formula; symmetry; case; method; remark; computed bandgap [eV]; experiment
Co32Ge8Si24H; No. 8; treated as non-magnetic; r2SCAN meta-GGA; -; 0.00; -
lanthanum chromium niobium oxide (La7CrNb24O72); No. 1; -; HSE06 hybrid DFT; -; 3.57; -
langasite-type Ba3Zn3(TeO6)(PO4)2; -; -; HSE06 hybrid DFT; -; 5.00; -
Cu2ZnSnTe2Se2; No. 5; -; r2SCANh; -; 0.60; -
BiScO4; Cmmm; -; r2SCAN meta-GGA; -; 0.74; -
defect chalcopyrite CdGa2S4; I-4; -; DD-RSH-CAM with spin-orbit coupling; -; 3.86; band gap = 3.44 eV (single crystal, photoelectric measurements)
potassium sodium phosphide (KNa5P2); No. 71; start: r²SCAN; GW (G₀W₀@r2SCAN); -; 0.73; -
platinum arsenide (PtAs2); No. 205; -; r2SCANh; -; 0.76; band gap = 0.8 eV (polycrystal, thermal gap, approximate, sintered sample, from 700-1000 K data, resistivity vs temperature)
LaYTa2(PO4)4(SO4)2; No. 1; -; HSE06 hybrid DFT; -; 4.80; -
orthorhombic Cu2ZnGeS4; -; -; HSE06 hybrid DFT; -; 1.78; band gap = 2.14 eV (wurtz-stannite, indirect, E parallel to b, extrapolated to 0 K, polarised optical absorption)
vanadium boride (VB); No. 225; -; r2SCAN meta-GGA; -; 0.00; VB (Cmcm): band gap = 0 eV (metallic, no gap)
gadolinium aluminum oxide (Gd4Al4O11); No. 6; -; HSE06 hybrid DFT; -; 2.41; -
Ag2HgSiSe2S2; No. 5; -; DD-RSH-CAM with spin-orbit coupling; -; 1.56; -
barium mercury sulfide (Ba2HgS3); No. 62; -; HSE06 hybrid DFT; -; 2.33; -
tin selenide (Sn3Se4); No. 55; -; r2SCAN meta-GGA; -; 0.17; -
Cu2ZnGeTe2S2; P1; no spin; r2SCAN+rVV10; -; 0.49; -
Ge3Sb4O12; No. 220; -; HSE06 hybrid DFT; -; 4.75; -
K3BiAs6Se12; P-3; -; r2SCAN meta-GGA; -; 1.78; -
Li2GeO3; No. 36; -; HSE06 hybrid DFT; -; 5.71; optical gap = 6.0 eV
cubic BaZrO3; -; -; HSE06 hybrid DFT; -; 4.71; band gap = 5.3 eV (cubic perovskite)
Si4Se3S; No. 31; -; HSE06 hybrid DFT; -; 0.56; -
strontium hafnium sulfide (Sr2HfS4); No. 61; treated as non-magnetic; r2SCAN+rVV10; -; 1.84; -
KSbP2S6; No. 4; -; HSE06 hybrid DFT; -; 3.11; optical gap = 2.9 eV (give or take 0.1, at room temperature, by diffuse reflectance, on a powder)
Ca3Al2P4; C2/c; -; HSE06 hybrid DFT; -; 1.89; -
holmium gallium telluride (Ho2GaTe); No. 63; -; HSE06 hybrid DFT; 4f levels left out; 0.00; -
gadolinium molybdenum oxide (Gd2Mo3O12); No. 15; -; r2SCAN+U; -; 3.63; -
BaZnOS; No. 63; -; HSE06 hybrid DFT; -; 3.41; band gap = 3.9 eV (powder, diffuse reflectance)
Ba3GeO4; No. 31; -; DD-r2SCANH with spin-orbit coupling; -; 4.46; -
palladium silver sulfide (Pd6Ag2S); No. 225; -; HSE06 hybrid DFT; -; 0.00; -
Mg2GeSiP4; No. 82; -; HSE06 hybrid DFT; -; 2.10; -
hexagonal Li2O2; -; -; HSE06 hybrid DFT; -; 4.45; optical gap = 3.0 eV (powder, 295 K, UV/Vis diffuse reflectance)
Ti16MnC8As7; No. 187; -; r2SCAN meta-GGA; -; 0.00; -